Computed values

NiZnSb2 (P-3m1) / r2SCAN / mean atomic volume 19.7 Å3/atom
CrTi4S8 (C2/m) / r2SCAN / mean atomic volume 18.1 Å3/atom
Sr8Rh16B16O (C2), no spin / r2SCAN / mean atomic volume 14.8 Å3/atom
orthorhombic Ba2Pd2Ge (Fdd2) / r²SCAN+rVV10 / mean atomic volume 25.7 Å3/atom
RhZr32Te31 (Cm), no spin / r2SCAN / mean atomic volume 24.6 Å3/atom
monoclinic Y4BBr5 (C2/m) / r²SCAN+rVV10 / mean atomic volume 26.8 Å3/atom
Ho8Cr7O28(SO4) (I222) / r²SCAN+U / mean atomic volume 12.9 Å3/atom
N-Nb2O5 (C2/m) / r2SCAN / mean atomic volume 14.1 Å3/atom [experimental value: Nb2O5 (C2/c): volume 11.91 Å³/atom (diffraction)]